DFT results

## Ge₄SiSn (Cm, No. 8)
HSE results
a-axis length: 13.56 Å
cell parameter along the b axis: 4.088 Å
lattice constant c: 5.788 Å
ρ: 5.000 g cm⁻³
average distance from each atom to its closest neighbor: 2.465 Å
conventional unit cell angle β: 115.2 °

## C₂NTi₆ (P4₂/mnm, No. 136)
N12 results
formation energy per atom: -0.9 eV atom⁻¹

## OScTi (P4/nmm, No. 129)
GGA-PBEsol results
mean density of states in a window of roughly ±0.4 eV centred on EF: 0.816 states/eV per atom

## HfTi4C5 (I4/mmm)
PET-MAD-S 1.6 (machine-learned potential) results
lowest q = 0 optical phonon frequency ν_opt (minus sign if imaginary): 118.0 cm-1

## Au₂BaSe₄V (001) (I222, No. 23), 8.3 Å thick layer
HSE results
remark: doubtful: this k-mesh is coarse for a metal
E_vac − E_CBM: 4.7 eV

## Co₂MnTa (Fm3̄m, No. 225)
r²SCAN results
volume per atom: 13 Å3/atom

## ordered Mg₄Ag₃Al₀.₅Ga₀.₅ (I4/mmm, No. 139)
SevenNet-l3i5 (machine-learned potential) results
volume per atom: 19 Å3/atom

## ordered HfS₁.₅Te₀.₅, 2D sheet
GGA-PBEsol results
remark: doubtful
vacuum work function: 5.1 eV

## ordered K₀.₈Na₀.₂At (R3̄m, No. 166), V_K⁰ center (site 2 of 2), vs. pure elements, 30 atoms/cell
GGA-PBEsol results
ΔEf: 3.8 eV

## diamond (carbon)
SCC-DFTB+LJ (tight binding) results
volume per atom: 6 Å3/atom
measured: volume 5.67 Å³/atom (283 K, diffraction)

## B20 CoGe (P213)
SevenNet-0 (machine-learned potential) results
volume per atom: 13 Å3/atom

## Al₃Cu₃NbTa (P4mm, No. 99)
GGA-PBEsol results
mean density of states in a window of roughly ±0.4 eV centred on EF: 0.550 states/eV per atom

## CCoZr (P6̄2m, No. 189)
HSE12s results
magnetic moment per atom: 0.5 μB per atom

## Sn5Ge7 (P-4m2), Sb substituting for Ge (site 4 of 4), 1 in 14
GGA-PBEsol results
mean density of states in a window of roughly ±0.4 eV centred on EF: 0.222 states/eV per atom

## Hf₃S₂Se₈Ta₂ (Cm, No. 8)
rev-vdW-DF2 results
mean density of states in a window of roughly ±0.4 eV centred on EF: 0.304 states/eV per atom

## ordered Cs₁.₅Rb₀.₅AuSb (Pm, No. 6), P_Sb center (site 2 of 2), 1 in every 8 substituted
HSE results
calculated largest eigenvalue gap in the neighborhood of the Fermi level: 1.565 eV
calculated highest occupied to lowest unoccupied eigenvalue gap: 1.565 eV

## Mo₂Nb₆Ta (100) (C2/m, No. 12), 19.5 Å thick layer
r2SCAN+SOC results
vacuum work function: 3.8 eV

## GaNi₄Pt₄ (I4/mmm, No. 139)
LDA results
remark: doubtful: it includes the strain energy of another functional's geometry
formation energy per atom: -0.2 eV atom⁻¹

## Sc2InN, (10-10) film, about 14 Å thick (on the ordered crystal's own axes), with Tl for the outermost In
HISS results
mean density of states in a window of roughly ±0.2 eV centred on EF: 0.471 states/eV per atom

## ordered Bi₂Se₀.₅STe₁.₅ (Pm, No. 6)
SCAN+rVV10 results
volume per atom: 31 Å3/atom

## As₃Bi (0001) (R3̄m, No. 166), 7.3 Å thick layer
v2-sregTM results
remark: doubtful
mean density of states in a window of roughly ±0.2 eV centred on EF: 0.164 states/eV per atom

## InRuZr₆ (101̄0) (R3̄, No. 148), 4.7 Å thick layer
MACE-MPA-0 (machine-learned potential) results
surface energy γ: 1.3 J/m²

## AgMoNb₂Ru₄ (P4/mmm, No. 123), Ru_Ag⁰ center, 32-atom simulation cell
r2SCAN+SOC results
mean density of states in a window of roughly ±0.4 eV centred on EF: 0.876 states/eV per atom

## TiSi2 (P3212)
SOGGA results
mean density of states in a window of roughly ±0.4 eV centred on EF: 0.404 states/eV per atom

## Zr4GaC2P (P-6m2)
r²SCAN results
a-axis length: 3.407 Å
lattice constant c: 13.07 Å

## ordered K₀.₅Na₀.₅SrCl₃ (R3, No. 146), Ba_K center, 1 in every 4 substituted
r²SCAN results
substitutional energy: 1.0 eV

## ClSbSe (P3m1, No. 156), 2D sheet, 3 ML
HSE12 results
calculated lowest direct band-gap energy E_dir: 0.640 eV

## IrZr₃ (101) (I4̄2m, No. 121), 12.5 Å thick layer
r²SCAN results
mean density of states in a window of roughly ±0.2 eV centred on EF: 1.128 states/eV per atom

## InAlAsSb (Pmmn), (100) surface, 22.5 Å film
HISS results
remark: doubtful
mean density of states in a window of roughly ±0.2 eV centred on EF: 0.285 states/eV per atom

## AlSe₂Y₃ (001) (Immm, No. 71), 6.3 Å thick layer
LDA results
surface energy γ: 1.3 J/m²

## Zr5Sb4 (P63/mcm)
r²SCAN results
mean density of states in a window of roughly ±0.4 eV centred on EF: 0.558 states/eV per atom

## CaIr₄Si₂ (001) (P4₂/mnm, No. 136), 7.6 Å thick layer
HSE results
vacuum work function: 4.6 eV